| Formula | Symmetry | Method | Volume [Å³ per atom] | experimental value |
|---|---|---|---|---|
| MgInVS4 | Imma | r2SCAN | 20.9 | - |
| SrLaRu2Ge2 | P4mm | r2SCAN | 22.8 | - |
| Y3Cu4In7 | C2/m | r2SCAN | 21.0 | - |
| δ-Ni5Ga3 | - | r2SCAN | 11.5 | volume 11.92 Å³/atom (diffraction) |
| Ni4Zn8In | I4/mmm | r2SCAN | 13.6 | - |
| Nb3Mn2Zn | P4/mmm | r2SCAN | 14.8 | - |
| La2Au3ZnSn4 | P-4m2 | r2SCAN | 24.1 | - |
| BiGaO4 | Cmmm | r2SCAN | 11.8 | - |